{"compound": "sodium fluoride (NaF)", "space_group": "P63/mmc", "method": "DFT-HSE06", "calculated bandgap [eV]": 7.7, "measured": "NaF (NaCl structure, Fm-3m): band gap = 12.0 eV (approximate value)"}
{"compound": "Li3ZnInGe2", "space_group": "R3m", "method": "HSE06 with spin-orbit coupling", "calculated bandgap [eV]": 0.1}
{"compound": "CuLi3O2", "space_group": "Ibam", "method": "DD-r2SCANH with spin-orbit coupling", "calculated bandgap [eV]": 4.1}
{"compound": "grumiplucite (Bi2HgS4)", "method": "DFT-HSE06", "calculated bandgap [eV]": 1.9, "measured": "band gap = 1.41 eV (powder, diffuse reflectance)"}
{"compound": "LuAgS2", "space_group": "I41md", "method": "DFT-r2SCAN", "calculated bandgap [eV]": 1.3}
{"compound": "AuTeTl", "space_group": "P63/mmc", "method": "DFT-HSE06", "calculated bandgap [eV]": 0.0}
{"compound": "MgNaSb", "space_group": "P4/nmm", "method": "an optimally tuned hybrid with spin-orbit coupling", "calculated bandgap [eV]": 1.7}
{"compound": "F6MnPd2", "space_group": "P42/mnm", "method": "DFT-HSE06", "calculated bandgap [eV]": 2.6}
{"compound": "F6K2MgNb", "space_group": "Fm-3m", "method": "DFT-HSE06", "calculated bandgap [eV]": 2.4}
{"compound": "InAlS3", "space_group": "R-3", "method": "r2SCANh", "calculated bandgap [eV]": 2.7}
{"compound": "Li3Mn2O5", "space_group": "P-1", "method": "r2SCAN+U", "calculated bandgap [eV]": 0.8}
{"compound": "Li2B2O3F2", "space_group": "P21", "method": "DFT-r2SCAN", "calculated bandgap [eV]": 7.1}